Computed values

With HSE06, we obtain for In6P4AsSb in #5 a calculated largest eigenvalue gap in the neighborhood of the Fermi level of 0.877 eV and a calculated gap between the highest occupied and lowest unoccupied levels of 0.877 eV.

Calculations on substitutional Ta on the Sr site in cubic perovskite SrSiO3 (1/7 substitution) with HSE06 (remark: doubtful: the moment doesn't fit the electron count, so bands are partly filled on this k-mesh) yield a calculated largest eigenvalue gap in the neighborhood of the Fermi level of 2.922 eV, a calculated gap between the highest occupied and lowest unoccupied levels of 0.000 eV, a total spin magnetic moment of the cell of 1.5 μ_B and a largest local magnetic moment (spin contribution) of 1.522 μ_B.

With PBEsol, we obtain for a neutral native Pd interstitial in PdLi2TeO6 in #146 (40 atoms per supercell) a calculated largest eigenvalue gap in the neighborhood of the Fermi level of 1.132 eV and a calculated gap between the highest occupied and lowest unoccupied levels of 0.355 eV.

With HSE12, we obtain for substitutional vanadium on the Cd site in chalcopyrite CdGeP2 (V doping level: 25%) (remark: doubtful) a calculated largest eigenvalue gap in the neighborhood of the Fermi level of 1.056 eV. Experiment gives undoped CdGeP2 (chalcopyrite, I-42d) a band gap of 1.8 eV (298 K).

Calculations on substitutional Si on the Al site (site 1 of 2) in AlGa2As3 in #146 (1/8 substitution) with HSE06 yield a calculated largest eigenvalue gap in the neighborhood of the Fermi level of 1.453 eV and a calculated gap between the highest occupied and lowest unoccupied levels of 0.000 eV.

With HSEsol, we obtain for a neutral native S interstitial in In2STe2 in #43 (30 atoms per supercell) a calculated largest eigenvalue gap in the neighborhood of the Fermi level of 1.811 eV and a calculated gap between the highest occupied and lowest unoccupied levels of 1.811 eV.

Calculations on GaIn6ScN8 in #12 with optB88-vdW yield a calculated largest eigenvalue gap in the neighborhood of the Fermi level of 0.299 eV and a calculated gap between the highest occupied and lowest unoccupied levels of 0.299 eV.

Calculations on neutral Zn on the Te site in ZnCdSeTe in #160 (28 atoms per supercell) with HSE06 yield a calculated largest eigenvalue gap in the neighborhood of the Fermi level of 0.746 eV and a calculated gap between the highest occupied and lowest unoccupied levels of 0.746 eV.

Calculations on substitutional Mn on the In site in delafossite InCuO2 (1/7 substitution) with SCAN yield a calculated largest eigenvalue gap in the neighborhood of the Fermi level of 0.441 eV and a calculated gap between the highest occupied and lowest unoccupied levels of 0.000 eV.

With HISS, we obtain for Zn4SSe3 in #8 a calculated largest eigenvalue gap in the neighborhood of the Fermi level of 2.998 eV and a calculated gap between the highest occupied and lowest unoccupied levels of 2.998 eV.

Calculations on substitutional Sb on the Bi site (next to 3 Cl and 3 Se) in Bi2SSeCl2 in #156 (1/8 substitution) with rev-vdW-DF2 yield a calculated largest eigenvalue gap in the neighborhood of the Fermi level of 1.310 eV and a calculated gap between the highest occupied and lowest unoccupied levels of 1.310 eV.

With DD-r2SCANH, we obtain for AlGa2P3 in #115 a calculated largest eigenvalue gap in the neighborhood of the Fermi level of 2.438 eV and a calculated gap between the highest occupied and lowest unoccupied levels of 2.438 eV.

Calculations on substitutional Br on the S site in AuLaSTe in #57 (1/8 substitution) with HSE06 yield a calculated largest eigenvalue gap in the neighborhood of the Fermi level of 1.230 eV and a calculated gap between the highest occupied and lowest unoccupied levels of 0.000 eV.

With r²SCAN, we obtain for neutral S on the Se site (site 5 of 5) in a sheet of Sn4TiS5Se5 (30 atoms per supercell) a calculated largest eigenvalue gap in the neighborhood of the Fermi level of 0.649 eV and a calculated gap between the highest occupied and lowest unoccupied levels of 0.649 eV.

With PBE0, we obtain for a neutral Zn vacancy (site 1 of 6) in Zn6SSe2Te3 in #156 (36 atoms per supercell) (remark: doubtful: the moment doesn't fit the electron count, so bands are partly filled on this k-mesh) a calculated largest eigenvalue gap in the neighborhood of the Fermi level of 0.720 eV, a calculated gap between the highest occupied and lowest unoccupied levels of 0.000 eV, a total spin magnetic moment of the cell of 1 μ_B and a largest local magnetic moment (spin contribution) of 0.099 μ_B.

Calculations on substitutional Sb on the In site in spinel In2CdO4 (1/8 substitution) with DD-r2SCANH yield a calculated largest eigenvalue gap in the neighborhood of the Fermi level of 1.729 eV and a calculated gap between the highest occupied and lowest unoccupied levels of 1.389 eV.

With r2SCANh, we obtain for CdSnGe2O7 in Imma a calculated largest eigenvalue gap in the neighborhood of the Fermi level of 2.353 eV and a calculated gap between the highest occupied and lowest unoccupied levels of 2.353 eV.

With DD-r2SCANH, we obtain for substitutional B on the C site (site 2 of 4) in NaC4N3 in #2 (B doping level: 3.12%) a calculated largest eigenvalue gap in the neighborhood of the Fermi level of 3.689 eV, a calculated gap between the highest occupied and lowest unoccupied levels of 3.527 eV, a total spin magnetic moment of the cell of 1 μ_B and a largest local magnetic moment (spin contribution) of 0.445 μ_B.

Calculations on substitutional P on the O site in zircon VLuO4 (P doping level: 4.17%) with DD-r2SCANH yield a calculated largest eigenvalue gap in the neighborhood of the Fermi level of 2.465 eV, a calculated gap between the highest occupied and lowest unoccupied levels of 2.465 eV, a total spin magnetic moment of the cell of 1 μ_B and a largest local magnetic moment (spin contribution) of 0.388 μ_B. Experiment gives undoped VLuO4 (I41/amd) a band gap of 3.87 eV (luminescence excitation spectra).

Calculations on a neutral O vacancy (site 2 of 2) in ScMg2SbO6 in #146 (40 atoms per supercell) with DD-RSH-CAM yield a calculated largest eigenvalue gap in the neighborhood of the Fermi level of 4.544 eV and a calculated gap between the highest occupied and lowest unoccupied levels of 4.544 eV.

With DD-r2SCANH, we obtain for a neutral O vacancy in VBaAsO6 in #149 (27 atoms per supercell) (remark: doubtful) a calculated largest eigenvalue gap in the neighborhood of the Fermi level of 3.028 eV.

With PBEsol, we obtain for substitutional In on the Al site in tialite (TiAl2O5) (1/12 substitution) (remark: doubtful: the cell isn't fully relaxed) a calculated largest eigenvalue gap in the neighborhood of the Fermi level of 3.036 eV and a calculated gap between the highest occupied and lowest unoccupied levels of 3.036 eV.

Calculations on Ag2BaSiSTe3 in #8 with LDA yield a calculated largest eigenvalue gap in the neighborhood of the Fermi level of 0.442 eV and a calculated gap between the highest occupied and lowest unoccupied levels of 0.442 eV.

With HSE06, we obtain for neutral Zn on the Hg site (site 2 of 2) in Zn3Hg2Se5 in #8 (30 atoms per supercell) a calculated largest eigenvalue gap in the neighborhood of the Fermi level of 0.883 eV and a calculated gap between the highest occupied and lowest unoccupied levels of 0.883 eV.

With HSE06, we obtain for substitutional Te on the As site (site 1 of 2) in Al2PAs in #21 (1/12 substitution) a calculated largest eigenvalue gap in the neighborhood of the Fermi level of 2.086 eV and a calculated gap between the highest occupied and lowest unoccupied levels of 0.000 eV.

With PBEsol, we obtain for substitutional S on the N site in TiYNO2 in #24 (1/8 substitution) a calculated largest eigenvalue gap in the neighborhood of the Fermi level of 1.528 eV and a calculated gap between the highest occupied and lowest unoccupied levels of 0.000 eV.

Calculations on In8P4As3Sb in P3m1 with SCAN0 yield a calculated largest eigenvalue gap in the neighborhood of the Fermi level of 0.599 eV and a calculated gap between the highest occupied and lowest unoccupied levels of 0.599 eV.

With HSE06, we obtain for a neutral Cs vacancy in Cs2LiTlCl6 in Fm-3m (30-atom cell) a calculated largest eigenvalue gap in the neighborhood of the Fermi level of 3.525 eV, a calculated gap between the highest occupied and lowest unoccupied levels of 0.000 eV and a largest local magnetic moment (spin contribution) of 0.073 μ_B.

With PBE0-1/3, we obtain for a neutral Ge vacancy (next to 1 Ge and 3 Si) in SnGe2Si13 in #8 (32 atoms per supercell) (remark: doubtful: the cell, or its vacuum, may be too small for this result) a calculated largest eigenvalue gap in the neighborhood of the Fermi level of 1.575 eV and a calculated gap between the highest occupied and lowest unoccupied levels of 1.575 eV.

Calculations on ZnBeS2 in #33 with HSE06 yield a calculated largest eigenvalue gap in the neighborhood of the Fermi level of 4.652 eV and a calculated gap between the highest occupied and lowest unoccupied levels of 4.652 eV.

Calculations on substitutional As on the O site (4-fold site) in bridgmanite (MgSiO3) (1/24 substitution) with HSE06 yield a calculated largest eigenvalue gap in the neighborhood of the Fermi level of 2.106 eV, a calculated gap between the highest occupied and lowest unoccupied levels of 1.971 eV, a total spin magnetic moment of the cell of 1 μ_B and a largest local magnetic moment (spin contribution) of 0.344 μ_B. In experiments on undoped MgSiO3 (enstatite, Pbca), the band gap is 8.8 eV (300 K, normal-incidence specular reflectance).

Calculations on InGa3Te3S in P3m1 with rVV10 yield a calculated largest eigenvalue gap in the neighborhood of the Fermi level of 0.203 eV and a calculated gap between the highest occupied and lowest unoccupied levels of 0.203 eV.